With r²SCAN+rVV10, we obtain for UNI (space group P4/nmm) a density of 8.74 g/cm³, a decomposition energy ΔE_d (compound minus competing phases) of -147 meV atom⁻¹ and an E_coh of 5.72 eV atom⁻¹.
Calculations on Sc₂CoAl₄Si₂ (space group I4/mmm) with r2SCAN meta-GGA yield an enthalpy of formation of -0.58 eV atom⁻¹.
With r²SCAN+U, we obtain for Sr₂MnWO₆ (space group P2₁/c) an enthalpy of formation of -2.79 eV atom⁻¹.
In the lab, TlF (Pbcm) shows a volume of 21.68 Å³/atom (diffraction). With r²SCAN+rVV10, we obtain for TlF (space group Pbcm) an average volume per atom of 20.5 A^3/atom.